Computed values

Within r2SCAN, interstitial Ga in Ba4AlSi3 (Pmm2) is found to have a change of the cell's net moment with one Ga atom added of 0.34 μB.
Within HSE06, Si₂CN₄ (No. 41) is found to have a net magnetic moment of 0.0 μB per atom.
Within r2SCAN, Al₂Zr₃ (No. 136) is found to have a bulk modulus of 111 GPa.
Within r2SCAN+rVV10, SnHg₆K₂ (No. 164) is found to have a net magnetic moment of 0.0 μB per atom.
Ca₁₂Ti₁₁SnB₂₄O₇₂ (No. 2) was studied in r2SCAN, where its formation energy equals -3.0 eV per atom.
Within r2SCAN, Mo3S4 (R-3) is found to have a net magnetic moment of 0.0 μB per atom.
CuYTeS (No. 14) was studied in r2SCAN+rVV10, where its density equals 6.06 g/cm³, its energy above competing phases equals 17 meV/atom and its cohesive energy equals 4.88 eV/atom.
The (001) surface of LaAu4 (I4/mmm) was studied in r2SCAN, where its surface energy equals 0.9 J/m².
Within HSE06+D3, Te₃SeO₈ (No. 2) is found to have a volume of 14 Å³ per atom. In the lab, it shows a volume of 14.64 Å³/atom (diffraction).
Chlorine at an interstitial site (Clᵢ) in Zn₃CdSe₄ (No. 215) was studied in the study of a defect (r2SCAN, against HSE06's band edges), where its defect's formation energy in mid-gap, under the growth that favours it equals 2.52 eV and its interstitial's formation energy in mid-gap, from its element equals 1.22 eV.
Zr₃HfLi₂N₆ (No. 12) was studied in r2SCAN, where its density equals 6.55 g/cm³, its energy above competing phases equals 49 meV/atom and its cohesive energy equals 6.29 eV/atom.
Ti2Ni3Ir3 (Pmmm) was studied in r2SCAN+rVV10, where its density equals 13.72 g/cm³, its energy above competing phases equals 13 meV/atom, its cohesive energy equals 6.54 eV/atom and its states at Fermi level equals 0.53 per eV per atom.